Calculated properties

| crystal | space group | system | experimental value | functional | remark | result |
|---|---|---|---|---|---|---|
| CaMgGa2 | Fm-3m | - | - | DFT-PBEsol | - | K0 46 GPa |
| Mn2IrAl | F-43m | (110) surface, 8.3 Å film | - | DFT-r2SCAN | - | density of states within about 0.2 eV of the Fermi energy 0.412 states/eV per atom; spin polarization near EF 4.04 %; largest local magnetic moment (spin contribution) 4.191 μ_B |
| (001)-oriented K2TeBr4I2 surface | C2/m | 12.9 Å film | - | DFT-HSE06 | - | calculated minimum direct band gap 2.754 eV |
| Hf3Nb4C2N5 | P1 | - | - | HSEsol | - | density of states within about 0.4 eV of the Fermi energy 0.270 states/eV per atom |
| FeCo2Ni5 | Cmmm | - | - | WC | - | magnetic moment per atom 1.13 μ_B/atom |
| LaBi2O4I | P4/mmm | neutral I_Bi center, 32-atom cell | - | DFT-r2SCAN | - | average outward displacement of the defect's nearest neighbors 0.069 Å; largest displacement magnitude among host-lattice atoms 0.092 Å |
| Ag2Cu7 | Immm | - | - | EAM (force field) | - | Voigt–Reuss–Hill shear modulus 36.99 GPa; polycrystalline Young's modulus (Hill) 101.5 GPa; Poisson's ratio (Voigt–Reuss–Hill average) 0.372; longitudinal sound speed in the polycrystalline material 4.411 km/s; isotropic aggregate VS 1.991 km/s; θD from the mean sound velocity 283.8 K |
| (110)-oriented TiO2-II surface | - | 7.0 Å film | TiO2 (phase not stated): electron affinity 4.8 eV (single crystal, (110) face, derived from measured work function minus bulk Fermi level depth, UPS and conductivity) | DFT-HSE06 | - | EA 4.00 eV |
| CdAl4Sb4S | R3m | - | - | mBEEF | - | orientationally averaged effective hole mass (harmonic average) 0.248 m0 |
| NiPtBi2O8 | P2/m | neutral V_O center (next to 2 Bi and 1 Pt), 24-atom cell, from the pure elements | - | DFT-HSE06 | doubtful: it includes the strain energy of another functional's geometry | formation energy 2.46 eV |
| Zn2SiO5 | Imm2 | B substituting for Si, 1 in 4 | - | MS1 | - | net μ_spin per cell 1 μ_B; largest local magnetic moment (spin contribution) 0.173 μ_B |
| Ba2AuGa3Al4 | P-4m2 | Sr_Ba center, 1 in 8 | - | rMS-RPBEl | doubtful: it includes the strain energy of another functional's geometry | energy of substitution 0.03 eV |
| FePd2O6 | P-31m | - | - | DFT-HSE06 | - | magnetic moment per atom 0.22 μ_B/atom |
| (010)-oriented Cu2GeTe3 surface | Imm2 | 12.6 Å film | - | r2SCAN+SOC | doubtful: it includes the strain energy of another functional's geometry | surface energy σ 0.33 J/m2 |
| Ta4WRu3 | I4/mmm | Zr_Ta center, 1 in 16 | - | DFT-r2SCAN | - | density of states within about 0.4 eV of the Fermi energy 0.765 states/eV per atom |
| Hf3PtS8 | P-3m1 | - | - | r2SCAN+rVV10 | - | a-axis length 3.601 Å; lattice parameter c 22.85 Å |
| BaZnSi | P63/mmc | - | - | DFT-r2SCAN | - | density of states within about 0.2 eV of the Fermi energy 0.235 states/eV per atom |
| Pt4Cu5Ge | P-1 | (001) surface, 11.5 Å film | - | DFT-HSE06 | - | workfunction 4.90 eV |
| α-V2O5 | Pmmn | Sb_V center, 1 in 8 | - | DFT-r2SCAN | - | a-axis length 3.577 Å; mean dopant–neighbour distance over the 5 closest atoms 1.940 Å |
| Sc3ZnO | P63/m | C_O center, 1 in 6 | - | SOGGA11 | - | density of states within about 0.4 eV of the Fermi energy 0.799 states/eV per atom |
| NbAs2 | C2/m | - | a = 9.356, c = 7.797 Å (monoclinic C12/m1, powder XRD, on the paper's own axes) | DFT-r2SCAN | - | a-axis length 9.374 Å; lattice constant b 3.421 Å; lattice parameter c 7.839 Å |
| YSc2 | P-3m1 | Hf_Y center, 1 in 9 | - | DFT-HSE06 | - | density of states within about 0.4 eV of the Fermi energy 1.276 states/eV per atom |
| WPt3 | P63/mmc | Mo_W center, 1 in 6 | - | MS1 | - | density of states within about 0.4 eV of the Fermi energy 0.606 states/eV per atom |
| Y3NiIn2Ga3 | P-62m | - | - | DFT-PBEsol | - | frequency of the lowest Γ-point optical mode (negative values denote imaginary frequencies) 85.86 cm^-1 |
| Sr2PtCd3Ga4 | P-4m2 | - | - | DFT (LDA) | - | density of states within about 0.4 eV of the Fermi energy 0.438 states/eV per atom |
| CaZn4Si3 | P4/mmm | - | - | DFT-r2SCAN | - | a-axis length 4.239 Å; lattice parameter c 7.756 Å |
| HfFe4Ni | F-43m | - | - | DFT-HSE06 | - | cell volume per atom 13.8 A^3/atom |
| Ti8Nb2CrSb5 | C2 | Bi_Sb center (next to 2 Nb and 8 Ti), 1 in 10 | - | DFT-HSE06 | - | density of states within about 0.4 eV of the Fermi energy 0.557 states/eV per atom |
| ordered W0.2Mo0.8S2 | Cm | 2D sheet, 2 layers | - | r2SCAN+D3(BJ) | doubtful | IP 5.63 eV |
| SrAuAs | P-6m2 | Zn_Au center (site 2 of 2), 1 in 12 | - | DFT-HSE06 | - | energy of substitution 0.81 eV |
| (001)-oriented ScPd4As2 surface | P42/mnm | 6.0 Å film | - | DFT-r2SCAN | - | surface energy σ 1.21 J/m2 |
| Nb5Si3 | Fmmm | Mn_Nb center (4-fold site), 1 in 20 | - | DFT-HSE06 | - | density of states within about 0.4 eV of the Fermi energy 0.311 states/eV per atom; spin polarization near EF 12.40 %; net μ_spin per cell 3.202 μ_B; largest local magnetic moment (spin contribution) 3.641 μ_B |